{"formula": "L12 TaRh3", "sg": "Pm-3m, #221", "case": "-3.6% [110] uniaxial strain", "experiment": "unstrained TaRh3 (Pm-3m): volume 14.38 Å³/atom (diffraction)", "xc": "PBEsol+SOC", "cell volume per atom [Å³/atom]": 14.0}
{"formula": "NbSi2", "sg": "Cmcm, #63", "experiment": "NbSi2 (P6222): volume 14.60 Å³/atom (diffraction)", "xc": "r2SCAN+SOC", "cell volume per atom [Å³/atom]": 15.0}
{"formula": "Nb4ZnAlN2", "sg": "P-6m2, #187", "xc": "PET-OMat-S (machine-learned potential)", "remark": "doubtful: it relaxed to a cell whose proportions differ from the given one's by over 8%", "cell volume per atom [Å³/atom]": 14.6}
{"formula": "Ti4TaAg3", "sg": "P4/mmm, #123", "xc": "HSE", "cell volume per atom [Å³/atom]": 17.3}
{"formula": "AlSnCu", "sg": "Ima2, #46", "xc": "OFR2", "cell volume per atom [Å³/atom]": 17.1}
{"formula": "WMo2STe3Se2", "sg": "Cm, #8", "xc": "r2SCAN+rVV10", "cell volume per atom [Å³/atom]": 23.3}
{"formula": "SrIn4", "sg": "I4/mmm, #139", "xc": "r2SCAN+SOC", "cell volume per atom [Å³/atom]": 29.1}
{"formula": "Sr2AuP", "sg": "Fm-3m, #225", "xc": "LDA", "cell volume per atom [Å³/atom]": 24.4}
{"formula": "InGaAlSb3", "sg": "Cm", "xc": "PET-OMAD-S (machine-learned potential)", "cell volume per atom [Å³/atom]": 30.6}
{"formula": "α-SnS", "sg": "Pnma", "case": "at 1 GPa", "experiment": "SnS (Pnma) at ambient pressure: volume 24.31 Å³/atom (diffraction)", "xc": "optB88-vdW", "cell volume per atom [Å³/atom]": 24.4}
{"formula": "IrRu3", "sg": "P63/mmc, #194", "xc": "HSE", "cell volume per atom [Å³/atom]": 13.4}
{"formula": "Ca2MoO5", "sg": "C2, #5", "case": "under 9 GPa", "xc": "HSEsol", "cell volume per atom [Å³/atom]": 13.3}
{"formula": "AlBN2", "sg": "P-4m2, #115", "case": "under biaxial strain of -1% in the (001) plane", "xc": "PET-OMAD-S (machine-learned potential)", "cell volume per atom [Å³/atom]": 7.9}
{"formula": "YSc2AlN4", "sg": "Cmmm, #65", "xc": "GGA-PBEsol", "cell volume per atom [Å³/atom]": 11.2}
{"formula": "Ga6P3SbAs2", "sg": "Cm, #8", "xc": "HSE", "cell volume per atom [Å³/atom]": 22.5}
{"formula": "Au3NbS3Te", "sg": "R3m, #160", "xc": "GGA-PBEsol", "cell volume per atom [Å³/atom]": 25.8}
{"formula": "MnPdNi2", "sg": "P4/mmm", "xc": "r2SCAN+rVV10", "cell volume per atom [Å³/atom]": 12.3}
{"formula": "LiAgGa2Te4", "sg": "I-4, #82", "xc": "r²SCAN", "cell volume per atom [Å³/atom]": 30.3}
{"formula": "NbPt2Zn3", "sg": "P4/mmm, #123", "xc": "HSE", "cell volume per atom [Å³/atom]": 14.9}
{"formula": "CoSi", "sg": "Pnma, #62", "case": "under biaxial strain of -2.4% in the (001) plane", "xc": "GGA-PBEsol", "cell volume per atom [Å³/atom]": 11.0}
{"formula": "NaKInGaF6", "sg": "F-43m", "xc": "MS1", "cell volume per atom [Å³/atom]": 14.7}
{"formula": "CsCuSe", "sg": "Cmcm, #63", "case": "+2.4% [100] uniaxial strain", "xc": "optPBE-vdW", "cell volume per atom [Å³/atom]": 37.9}
{"formula": "PbS2", "sg": "I4/mcm, #140", "case": "+3.6% [100] uniaxial strain", "xc": "r2SCAN+SOC", "cell volume per atom [Å³/atom]": 24.0}
{"formula": "Y2ZrScP2", "sg": "Immm, #71", "case": "under biaxial strain of -1.6% in the (001) plane", "xc": "WC", "cell volume per atom [Å³/atom]": 19.8}